Computed values

ScTaO4 in I41/a, tetragonal was studied in hybrid DFT (HSE06), where its computed minimum vertical gap between the valence and conduction bands equals 5.80 eV and its computed band gap in the presence of spin-orbit coupling equals 5.48 eV.

the LiZr3Co3SnBi2(10-14) surface in P3m1, trigonal (spin polarization neglected) was studied in r²SCAN+rVV10 (remark: may be polar), where its γ_surf equals 1.82 J/m^2.

cubic CsVF3 was studied in hybrid DFT (HSE06), where its magnetization M equals 0.00 μB/atom.

Sn(PF6)2 in Pa-3, cubic was studied in HSE06+D3, where its formation enthalpy equals -2.65 eV per atom.

Within DFT (r2SCAN), the (101) surface of BaLaAg2O4 in P4/mmm is found to have a work function of 3.05 eV.

Within r²SCAN+U, Nb2V4O9 in Pbcn is found to have a computed Kane energy EP of the lowest direct interband transition of 0.03 eV, a computed offset of the absorption edge above Eg of 0.02 eV, an optical birefringence at 589 nm of 0.071 and a n(589 nm) of 2.39.

Within DFT (r2SCAN), SrSn2As2 in R-3m, rhombohedral is found to have a volume per atom of 28.1 Å3/atom. Measurements on it find a volume of 27.27 Å³/atom (diffraction).

Within DFT (r2SCAN), zircon-type HfSiO4 is found to have a formation enthalpy of -3.47 eV per atom. When HfSiO4 (I41/amd) is measured, the formation enthalpy is -2050 kJ/mol, or -3.542 eV/atom (powder, 298 K, drop solution calorimetry).

Within DFT (r2SCAN), K3SrSi8 in P6/mmm, hexagonal is found to have a volume per atom of 24.2 Å3/atom.

PbGa2Te4 in I422, tetragonal was studied in r²SCAN+rVV10, where its formation enthalpy equals -0.38 eV per atom.

Within DFT (r2SCAN), Re3Cu3As4 in R-3, rhombohedral is found to have a magnetization M of 0.00 μB/atom.

Within DFT (r2SCAN), the (110) surface of MnAg3 in P4/nmm is found to have a γ_surf of 1.16 J/m^2.